Computed values

| formula | symmetry | system | theory | elastic-constant Debye temperature TD [K] | experiment |
|---|---|---|---|---|---|
| PtSrTeO6 | P312 | - | N12 | 375.6 | - |
| PtCo3Ge4 | C2/m | keeping the Co3NiGe4 lattice | r²SCAN | 412.4 | - |
| ZrHfCd2N4 | P2/m | - | PBEsol | 383.9 | - |
| Mn3N | P-6m2 | - | PBEsol | 808.5 | - |
| titanium monoselenide | P-6m2 | keeping the ZrSe lattice | r²SCAN | 382.3 | - |
| In3Al5PAs7 | Pm | - | MACE-MPA-0 (machine-learned potential) | 291.7 | - |
| AlGaIn2Sb4 | Amm2 | - | PBEsol | 217.9 | - |
| Al2B5N4P3 | Imm2 | - | PET-OMAD-S (machine-learned potential) | 904.1 | - |
| Ta2BaK2O7 | I4/mmm | - | LDA | 421.6 | - |
| Sc2Sb4O8BrCl | I4/mmm | - | PBEsol | 403.3 | - |
| Zr2CoRuSi2 | C2/m | - | r²SCAN | 513.9 | - |
| GaCa3 | P4/mmm | - | LDA | 278.5 | - |
| IrHfSi | Pnma | - | vdW-DF2 | 341.7 | Debye temperature = 323 K (orthorhombic Co2Si-type, ceramic, calorimetric, low-temperature heat capacity) |
| neptunium monosulfide | Fm-3m | - | LDA | 274.4 | - |
| Bi2ZrTi3P2 | P-3m1 | P3m1-type order, 4% pairs of dissimilar atoms | PET-OMat-S (machine-learned potential) | 326.4 | - |
| Ni5IrGe3 | Amm2 | - | r²SCAN | 379.9 | - |